LaTaN2O (space group P4mm, tetragonal); HSE; lattice parameter a: 4.052 Å; cell length c: 4.121 Å; volumetric mass density: 8.928 g/cc; average nearest-neighbor distance: 2.080 Å
chalcopyrite AgInSe2, uniaxially strained by +2.4% along [001]; HSE; lattice parameter a: 6.103 Å; cell length c: 12.18 Å; volumetric mass density: 5.571 g/cc; average nearest-neighbor distance: 2.625 Å; shortest Se–neighbor distance in the first coordination shell: 2.609 Å; distance from selenium to the furthest atom in its first coordination sphere: 2.674 Å [expt.: unstrained AgInSe2 (I-42d): a = 6.104, c = 11.714 Å (powder, X-ray diffraction); unstrained AgInSe2 (chalcopyrite, I-42d): density 5.82 g/cm³ (298 K)]
HfZrVTe6 (space group Cm), spins ferromagnetic; r²SCAN+D3(BJ); lattice parameter a: 14.88 Å; b: 3.923 Å; cell length c: 9.447 Å; volumetric mass density: 6.885 g/cc; average nearest-neighbor distance: 2.808 Å; conventional-cell β: 108.2 deg
TaMoRh8 (space group Cmmm, orthorhombic); r²SCAN; lattice parameter a: 3.854 Å; b: 19.22 Å; cell length c: 3.855 Å; volumetric mass density: 12.79 g/cc; average nearest-neighbor distance: 2.697 Å; shortest Rh–neighbor distance in the first coordination shell: 2.655 Å
TaW3 (space group Immm, orthorhombic), +3% (100) biaxial strain; r²SCAN; lattice parameter a: 3.131 Å; b: 4.655 Å; cell length c: 9.338 Å; volumetric mass density: 17.88 g/cc; average nearest-neighbor distance: 2.786 Å; shortest W–neighbor distance in the first coordination shell: 2.780 Å
TaSn2S2Se4 (space group C2/m, monoclinic); r²SCAN+rVV10; lattice parameter a: 13.87 Å; b: 3.647 Å; cell length c: 8.956 Å; volumetric mass density: 6.014 g/cc; average nearest-neighbor distance: 2.582 Å; conventional-cell β: 103.4 deg
Ca2CdPSb (space group Cmc2_1, orthorhombic), uniaxially strained by -0.5% along [100]; r²SCAN; lattice parameter a: 4.348 Å; b: 16.33 Å; cell length c: 7.614 Å; volumetric mass density: 4.242 g/cc; average nearest-neighbor distance: 2.791 Å; shortest Ca–neighbor distance in the first coordination shell: 2.858 Å
WO3 (space group Pbcn, orthorhombic), at 8 GPa; HSE; lattice parameter a: 7.187 Å; b: 7.497 Å; cell length c: 7.277 Å; volumetric mass density: 7.855 g/cc; average nearest-neighbor distance: 1.774 Å; shortest O–neighbor distance in the first coordination shell: 1.751 Å [expt.: WO3 (orthorhombic, Pbcn) at ambient pressure: density 7160 kg/m³ (298 K)]